Calculated properties

When CsH2O2P in Pnma is calculated with rSCAN, the theoretical smallest direct gap is 5.716 eV.

When S2SnSr(010) in P21/m (8.3-Å-thick slab) is calculated with HSE12s, the theoretical smallest direct gap is 1.913 eV.

When the (010) surface of CaBi2O4 in Fdd2 (8.9 Å film) is calculated with DFT-HSE06, the theoretical smallest direct gap is 3.398 eV.

We ran HSE06+D3 on ordered In0.625Ga0.375Te0.25Se0.75 in Cm and found that its theoretical smallest direct gap is 1.313 eV.

When LiNa3O5W(110) in P-1 (8.7-Å-thick slab) is calculated with DFT-r2SCAN, the theoretical smallest direct gap is 3.859 eV.

We ran DFT-HSE06 on ordered Sc0.25In0.5Al0.25N(100) in I-4 (9.6-Å-thick slab) and found that its theoretical smallest direct gap is 0.822 eV.

When Se5Tl2(010) in C2/m (12.3-Å-thick slab) is calculated with WC, the theoretical smallest direct gap is 0.379 eV.

We ran r2SCAN+SOC on AsCdInS(11-20) in R3m (6.3-Å-thick slab) and found that its theoretical smallest direct gap is 1.528 eV.

We ran PBEsol+U+D4 on uranyl metaborate in C2/c and found that its theoretical smallest direct gap is 4.000 eV.

When ordered Mg0.2Hg0.4Zn0.4Te in Imm2 is calculated with DFT-HSE06, the theoretical smallest direct gap is 1.115 eV.

When Ba2HIO(100) in C2/m (18.2-Å-thick slab) is calculated with DFT-HSE06, the theoretical smallest direct gap is 4.067 eV.

When the (100) surface of Cd4HgO5 in C2/m (14.4 Å film) is calculated with DFT-HSE06, the theoretical smallest direct gap is 0.641 eV.

When CuK2NbSe4(010) in Fddd (10.0-Å-thick slab) is calculated with DFT-HSE06, the theoretical smallest direct gap is 2.034 eV.

We ran DFT-PBEsol on Ge2Si5 in C2/m and found that its theoretical smallest direct gap is 0.556 eV.

Measurements on bulk GeO2 (rutile, P42/mnm) find a band gap of 4.68 eV (10 K, optical absorption). We ran HSE12 on the (100) surface of GeO2 in Pnma (7.2 Å film) and found that its theoretical smallest direct gap is 4.840 eV.

We ran DFT (LDA) on BiCa2O6Sc(010) in P21/c (11.5-Å-thick slab) and found that its theoretical smallest direct gap is 1.496 eV.